Simulation summary

Ge5C (P3m1) by MS2 -> DOS within ~0.2 eV of E$_F$ 0.073 states/eV per atom
In3GaSe3S (P3m1), -1.5% biaxial strain in the (0001) plane by PBE+D3(BJ) -> atomic volume 26.8 A^3/atom
FeMn2 (P-3m1) by MEAM (force field) -> C44 34.69 GPa, ν (Hill average) 0.370, longitudinal sound speed in the polycrystalline material 5.215 km/s, shear sound speed (polycrystalline) 2.371 km/s, elastic-constant Debye temperature T$_D$ 345.4 K
TaNb$_2$WO$_8$ (P$\bar{1}$), -1% axial strain in the [010] direction by r²SCAN -> longest O–neighbour distance in the first coordination sphere 2.102 Å, mean transverse strain ε$_{trans}$ 0.267 %
double perovskite BYNO, +1% biaxial strain in (111), no Poisson relaxation by HSE06@PBE -> calculated band gap 4.74 eV [experiment: unstrained Ba2YNbO6 (Fm-3m): band gap 3.8 eV (powder, diffuse reflectance)]
AlCoPtNi (Pmmm), +2% uniaxial strain along [001], other dimensions held by PET-OMat-S (machine-learned potential) -> strain-induced change in total energy 3.515 meV per atom, stress along the uniaxial loading direction (positive for tension) 4.336 GPa
hexagonal close-packed lanthanum, (0001) biaxial strain, ε = +1% by LDA -> a-axis length 3.602 Å, c-axis lattice parameter 5.854 Å, mass per unit volume 7.014 g/cm3, average nearest-neighbour interatomic distance 3.591 Å, d$_{min}$(La–first shell) 3.591 Å, longest La–neighbour distance in the first coordination sphere 3.602 Å [experiment: unstrained La (hexagonal, P63/mmc): density 6.15 g/cm³]
W$_2$Mo$_5$ (C2/m) by r²SCAN -> a-axis length 9.496 Å, b-axis length 4.462 Å, c-axis lattice parameter 5.239 Å, mass per unit volume 12.74 g/cm3, average nearest-neighbour interatomic distance 2.732 Å, cell angle beta (conventional cell) 95.70 degrees
NaFeHf$_2$O$_6$ (I$\bar{4}$2m) by PET-OMat-S (machine-learned potential) (remark: not the ground state; without LO-TO splitting) -> highest optical phonon frequency at Γ 843 cm⁻¹
Zn2SnGeN4 (Pc), -1% biaxial strain in the (010) plane by PBE -> average electron effective mass 0.10 m_0
AuGaSeTe (R3m) by SevenNet-0 (machine-learned potential) -> atomic volume 28.7 A^3/atom
ZrTi$_2$TaVN$_5$ (Imm2), -4.5% axial strain in the [001] direction by LDA -> DOS within ~0.2 eV of E$_F$ 0.586 states/eV per atom, largest local magnetic moment (spin contribution) 0.000 μ_B